Formula; Space group; System; Functional; Volume per atom [A^3/atom]; experiment
Ta2Te3; C2/m; -; vdW-DF-cx; 26; volume = 25.83 Å³/atom (diffraction)
Sc5O; C2/c; -; r²SCAN; 20; -
KNaTiO3; C2/c; -; r²SCAN; 14; -
ordered Hf0.5Ti2.5N2; C2/m; -; r2SCAN+rVV10; 12; -
Th2PdSi3; Fmmm; -; r2SCAN+rVV10; 21; -
Sr2Mg17; R-3m; NSP calculation; r²SCAN; 26; Sr2Mg17 (P63/mmc): volume = 26.19 Å³/atom (diffraction)
PtSn11O24; Pmmm; -; r²SCAN; 12; -
ordered Hg0.25Zn0.75O; Pmn2_1; -; r²SCAN; 13; -